Calculated properties

Within GGA-PBEsol, a (001)-oriented surface of LiVSi2O6 clinopyroxene (space group C2/c) (4.9 Å thick film) is found to have a CBM depth below vacuum of 4.67 eV.
Within r²SCAN, In substituting for Ge in GeSi11 (space group R3) (1 in 4) (remark: doubtful) is found to have a substitution energy E_sub of 1.20 eV.
The (010) surface of LaSeO3F (space group P-1) (13.4 Å film) was studied in DFT-LDA, where its E_vac − E_VBM equals 5.63 eV.
Zn substituting for Au in LaAuCuGa2 (space group Cmme) (1 in 6) was studied in r2SCAN+rVV10, where its density of states within about 0.4 eV of the Fermi energy equals 0.488 states/eV per atom.
A neutral Mg vacancy (site 1 of 2) in Mg2La (space group P63/mmc) (36-atom cell) was studied in rMS-RPBEl, where its density of states within about 0.4 eV of the Fermi energy equals 1.038 states/eV per atom.
An ultrathin sheet of WMo2S4Te2 (space group Cm) (2L) was studied in HISS+SOC, where its conduction-band effective mass equals 0.70 m₀.
A (10-10)-oriented surface of CrGe (space group P6/mmm) (18.6 Å thick film) was studied in HSE, where its calculated bandgap equals 0.00 eV.
Within HSE, a neutral Se vacancy (site 3 of 4) in RbCrSnSe4 (space group Pm) (28-atom cell, from the pure elements) (remark: doubtful: it includes the strain energy of another functional's geometry) is found to have a defect formation energy of 2.36 eV.
LiPF6 (space group Fm-3m) was studied in PET-MAD-S 1.6 (machine-learned potential), where its heat of formation equals -2.96 eV per atom. In experiments on LiPF6 (R-3), the formation enthalpy is -2296 kJ/mol (298.15 K).
A (100)-oriented surface of Zr5In (space group Cmmm) (4.4 Å thick film) was studied in HSE12s, where its density of states within about 0.2 eV of the Fermi energy equals 1.125 states/eV per atom.
HfCo2B2 (space group I4/mmm) was studied in SevenNet-0 (machine-learned potential), where its V/N equals 10.2 Å^3/atom.
Within r2SCAN+rVV10, a neutral ruthenium-site vacancy in V5RuSi2 (space group P-4m2) (32 atoms per supercell) is found to have a density of states within about 0.4 eV of the Fermi energy of 0.709 states/eV per atom.
Within r²SCAN, La8CuSn2 (space group P-1) is found to have a density of states within about 0.4 eV of the Fermi energy of 1.059 states/eV per atom, an arithmetic mean of the Voigt and Reuss shear moduli of 13.30 GPa, a Hill Young's modulus EH of 35.36 GPa, a ν (Hill average) of 0.330, a polycrystalline longitudinal sound velocity of 2.816 km s⁻¹ and a transverse sound velocity vt of the polycrystalline aggregate of 1.419 km s⁻¹.
Iodine-site selenium (site 2 of 3) in La6Ge3I5 (space group P-1) (on 1 of 10 sublattice sites) was studied in HSE, where its substitution energy E_sub equals -0.04 eV.
Cu2HfSe3 (space group C2/m) was studied in HSE, where its shortest interatomic distance equals 2.410 Å.
Within GGA-PBEsol, tin-site silicon (site 2 of 2) in AgSn2Sb3 (space group Cc) (on 1 of 12 sublattice sites) is found to have a density of states within about 0.4 eV of the Fermi energy of 0.182 states/eV per atom.
Within HSE, Ni5CuAl4 (space group P4/mmm) is found to have a calculated bandgap of 0.00 eV.
Within GGA-PBEsol, a (100)-oriented surface of In4GaP5 (space group I-4) (13.7 Å thick film) is found to have a specific surface energy of 0.98 J/m².
CeCu2In (space group Fm-3m) was studied in GGA-PBEsol, where its V/N equals 18.3 Å^3/atom. In the lab, it shows a volume of 19.57 Å³/atom (diffraction).
Within r²SCAN, an ultrathin sheet of Hf2SSe3 is found to have a calculated width of the largest electronic gap close to EF of 1.118 eV and a calculated E_gap (HOMO-LUMO) of 1.118 eV.
Within r²SCAN, antimony-site bismuth in ullmannite-type IrSbSe (space group P2_13) (on 1 of 8 sublattice sites) is found to have an a-axis length of 6.246 Å, an average of the 4 shortest interatomic distances from the doping site of 2.679 Å and a per-atom volume change ΔV/V0 of 0.763 %.
ScPd5Ag2 (space group I4/mmm) was studied in WC (remark: doubtful), where its density of states within about 0.2 eV of the Fermi energy equals 0.536 states/eV per atom.
Sulfur-site iodine (site 1 of 3) in TaMoS3Se (space group Cm) (on 1 of 18 sublattice sites) was studied in r2SCAN+D3(BJ), where its density of states within about 0.4 eV of the Fermi energy equals 0.420 states/eV per atom.
Within DFT-LDA, a (110)-oriented surface of thortveitite-type Sc2Ge2O7 (10.3 Å thick film) (remark: doubtful: it includes the strain energy of another functional's geometry) is found to have a specific surface energy of 1.10 J/m².
Within HSEsol, sulfur-site tellurium (site 2 of 5) in Hf4ZrS5Se5 (space group P3m1) (on 1 of 15 sublattice sites) is found to have a calculated width of the largest electronic gap close to EF of 0.963 eV and a calculated E_gap (HOMO-LUMO) of 0.963 eV.
Within SOGGA, a (110)-oriented surface of TaCoNiAl (space group F-43m) (8.3 Å thick film) is found to have a vacuum work function of 4.48 eV.
A neutral selenium-site vacancy (site 3 of 3) in HgZn5Se3Te3 (space group P3m1) (36-atom supercell, elemental reference states) was studied in r2SCAN+SOC (remark: doubtful: it includes the strain energy of another functional's geometry), where its defect formation energy equals 2.12 eV.
Within HISS, a (100)-oriented surface of La4CoBi2 (space group I4/mmm) (12.4 Å thick film) is found to have a vacuum work function of 2.92 eV.
Cs2LiCdF6 (space group Fm-3m) was studied in GGA-PBEsol (remark: doubtful), where its density of states within about 0.4 eV of the Fermi energy equals 0.959 states/eV per atom.
A neutral molybdenum-site vacancy in ZrTiMoPd (space group F-43m) (32 atoms per supercell) was studied in rev-vdW-DF2, where its density of states within about 0.4 eV of the Fermi energy equals 0.736 states/eV per atom.
Within optB88-vdW, carbon-site nitrogen (site 3 of 6) in Sn3Si5C6Ge2 (space group R3m) (x_N = 16.7%) is found to have a density of states within about 0.4 eV of the Fermi energy of 0.212 states/eV per atom.
Cu2CdSiTe4 (space group Fmm2) was studied in PET-OMat-S (machine-learned potential), where its V/N equals 28.7 Å^3/atom.